HfZrO4 (P21/c) by HSE06 → calculated band gap 5.4 eV
wurtzite AlN (P63mc, no. 186) by PBE+D3 → calculated band gap 4.1 eV [lab value: band gap = 6.02 eV]
Sn2S2SeTe (Cm, no. 8), sheet, 1 layer thick by rVV10 → calculated band gap 0.0 eV
Cs2O (R-3m), (11-20) surface, 8.5 Å film by PBE → calculated band gap 0.6 eV [lab value: bulk Cs2O (R-3m): band gap = 2.0 eV]
ilmenite CdSnO3 (R-3, no. 148) by PBE0@PBE → calculated band gap 3.4 eV [lab value: band gap = 3.07 eV (ilmenite)]
Ba2ZnCdO2Se2 (Pm, no. 6) by HSE03 → calculated band gap 1.2 eV
ZnSiN2 (P3m1, no. 156) by PBEsol → calculated band gap 0.6 eV
InGa2As3 (I-4m2, no. 119) by r2SCAN → calculated band gap 0.5 eV
half-Heusler ZrPdSn (110) surface, 4.5 Å thin film by PBEsol (remark: doubtful: the gap is so narrow that the bands may be crossed or inverted) → calculated band gap 0.1 eV
YScAl2N4 (Cmmm, no. 65) by LDA → calculated band gap 0.7 eV
Hf3ZrO8 (P1) by TPSS → calculated band gap 4.2 eV
InGaAl2N4 (010) surface (Cm, no. 8), 6.5 Å thin film by LDA → calculated band gap 1.6 eV
BiSbSe3 (100) surface (Pnma, no. 62), 5.8 Å thin film by WC → calculated band gap 0.9 eV
ordered Hf0.5Ti0.5C (010) surface (Pmmn, no. 59), 6.8 Å thin film by PBEsol → calculated band gap 0.0 eV
ordered Mg0.5Cd0.5Cl2 (C2/m, no. 12), sheet, 1 layer thick by HSE06@PBE → calculated band gap 5.6 eV
2H-GaP (11-20) surface, 3.9 Å thin film by HSE06@PBE → calculated band gap 2.8 eV [lab value: GaP (wurtzite, P63mc): band gap = 2.13 eV (nanostructure, 4 K)]